{"compound": "K2SnTe4", "space_group": "P21/c", "method": "HSEsol", "calculated bandgap [eV]": 1.64}
{"compound": "La2Te5", "space_group": "Cmcm", "method": "r²SCAN+rVV10", "calculated bandgap [eV]": 0.00}
{"compound": "Sr2SiO3Cl2", "space_group": "I4/m", "method": "DFT (r2SCAN)", "calculated bandgap [eV]": 5.88}
{"compound": "silver thiophosphate", "space_group": "Pmn21", "method": "hybrid DFT (HSE06)", "calculated bandgap [eV]": 2.24, "measured": "band gap 2.43 eV (powder, diffuse reflectance)"}